TlAgTe [Pnma, No. 62] by PET-OMat-S (machine-learned potential) → formation energy from the elements -0.23 eV/atom; vs measured: formation enthalpy -62.8 kJ/mol (298 K, EMF)
LuNaO2 [P63/mmc, No. 194] by WC (remark: doubtful: it includes the strain energy of another functional's geometry) → formation energy from the elements -2.94 eV/atom
Mn2PbI6 [C2/m, No. 12] by r2SCAN+rVV10 → formation energy from the elements -1.05 eV/atom
Mo4Re2TaTi [R-3m, No. 166] by HSE06 (remark: doubtful: it includes the strain energy of another functional's geometry) → formation energy from the elements -0.21 eV/atom
InAu2Zr [Pmmm, No. 47] by HSE06 → formation energy from the elements -0.40 eV/atom
Al3In2As4Sb [R3m, No. 160] by HSE06 → formation energy from the elements -0.42 eV/atom
BaPtGaSn2 [Imm2] by HSE06 → formation energy from the elements -0.74 eV/atom
PtTa [Amm2, No. 38] by PBEsol → formation energy from the elements -0.52 eV/atom
Cd4MgTe5 [R3m, No. 160] by PBEsol → formation energy from the elements -0.47 eV/atom
TiCdBaSe4 [P4/nbm, No. 125] by r2SCAN → formation energy from the elements -1.45 eV/atom
AlCuPt2 [I4/mmm, No. 139] by PET-OMAD-S (machine-learned potential) → formation energy from the elements -0.72 eV/atom
K2GeBr4 [C2/m, No. 12] by LDA → formation energy from the elements -1.51 eV/atom
Hf2Ta2C3N [Pmmm] by MS-PBEl → formation energy from the elements -0.93 eV/atom
NiCuRu2 [Pmm2, No. 25] by PBEsol → formation energy from the elements 0.14 eV/atom
PtZr2 [Immm, No. 71] by PET-OMat-S (machine-learned potential) → formation energy from the elements -0.71 eV/atom
Zr2SSe2Te [Cm, No. 8] by LDA (remark: doubtful: it includes the strain energy of another functional's geometry) → formation energy from the elements -1.29 eV/atom
TiSi [Cmcm] by r2SCAN+SOC (remark: doubtful: it includes the strain energy of another functional's geometry) → formation energy from the elements -0.79 eV/atom; vs measured: TiSi (Pnma): formation enthalpy -145 kJ/mol, or -0.752 eV/atom (direct reaction calorimetry)
Sr2BaO3 [P-3m1, No. 164] by PBEsol → formation energy from the elements -2.72 eV/atom
InKO2 [P-3m1, No. 164] by SevenNet-0 (machine-learned potential) → formation energy from the elements -1.55 eV/atom
Ti2Hf2CN3 [P4mm, No. 99] by BLYP → formation energy from the elements -1.54 eV/atom
In4Au [Ccce, No. 68] by PBEsol → formation energy from the elements -0.12 eV/atom
CdNi2Pt3 [P4/mmm, No. 123] by LDA → formation energy from the elements -0.12 eV/atom
Sn2MgO5 [Cmcm, No. 63] by r2SCAN → formation energy from the elements -2.09 eV/atom
Al3Co2Fe4Si3 [Imm2, No. 44] by MACE-MPA-0 (machine-learned potential) → formation energy from the elements -0.52 eV/atom
ZrPbK2Te4 [P2/m, No. 10] by PBEsol → formation energy from the elements -0.84 eV/atom
Bi4Mg4RbK3 [I4mm, No. 107] by PBEsol → formation energy from the elements -0.50 eV/atom
Li3Sc3Ag3AlGa2 [Imm2] by r2SCAN → formation energy from the elements -0.39 eV/atom
Ga6AuLa [P4/mmm, No. 123] by HSE06 → formation energy from the elements -0.48 eV/atom
IrKS2 [R-3m, No. 166] by LDA → formation energy from the elements -0.56 eV/atom
KAgCl2 [R-3m] by PBEsol → formation energy from the elements -1.15 eV/atom
InTi2C [R3m, No. 160] by HSE06 → formation energy from the elements -0.79 eV/atom
Zn5CaTe6 [P-31m, No. 162] by AM05 → formation energy from the elements -0.31 eV/atom